{"compound": "potassium orthosilicate", "space_group": "C2/c", "method": "HSE06", "calculated band-gap energy [eV]": 4.6}
{"compound": "Tm2BaO4", "space_group": "Pnma", "method": "r2SCAN", "remark": "4f levels left out", "calculated band-gap energy [eV]": 3.8}
{"compound": "triiron aluminide", "space_group": "Fm-3m", "method": "r2SCAN", "calculated band-gap energy [eV]": 0.0, "experiment": "band gap 0 eV (metallic, no gap)"}
{"compound": "sodium lanthanum sulfide", "space_group": "I41/amd", "method": "HSE06", "calculated band-gap energy [eV]": 3.3}
{"compound": "Be2CuO2F", "space_group": "P63/mmc", "method": "DD-r2SCANH with spin-orbit coupling", "calculated band-gap energy [eV]": 4.3}
{"compound": "NaCsCO3", "space_group": "C2221", "method": "HSE06", "calculated band-gap energy [eV]": 5.4}
{"compound": "Sn3Ir6B2Sb2", "space_group": "P-62m", "method": "r2SCAN", "calculated band-gap energy [eV]": 0.0}
{"compound": "ZnNi4La", "space_group": "F-43m", "method": "r2SCAN", "calculated band-gap energy [eV]": 0.0}
{"compound": "antiferrodistortive STO", "method": "HSE06", "calculated band-gap energy [eV]": 3.4, "experiment": "band gap 3.25 eV (perovskite, single crystal, 8 K, time-gated photoluminescence)"}
{"compound": "rhombohedral bismuth triiodide", "method": "HSE06+D3", "calculated band-gap energy [eV]": 3.0, "experiment": "band gap 1.73 eV"}
{"compound": "Mn2CoGe2", "space_group": "P-6m2", "method": "r2SCAN", "calculated band-gap energy [eV]": 0.0}
{"compound": "InGaTeO6", "space_group": "P42nm", "method": "HSE06+D3", "calculated band-gap energy [eV]": 3.0}
{"compound": "chalcopyrite cadmium germanium arsenide", "space_group": "I-42d", "method": "HSE06+D3", "calculated band-gap energy [eV]": 0.7, "experiment": "band gap 0.53 eV"}
{"compound": "NiLaAsO", "space_group": "P4/nmm", "method": "PBE", "calculated band-gap energy [eV]": 0.0, "experiment": "band gap 0 eV (a metal, no gap)"}
{"compound": "Cu2Zn2S3", "space_group": "P3m1", "method": "r2SCAN", "calculated band-gap energy [eV]": 0.4}
{"compound": "PtRb2As2", "space_group": "Cmcm", "system": "start: r²SCAN", "method": "GW (G₀W₀@r2SCAN)", "calculated band-gap energy [eV]": 1.1}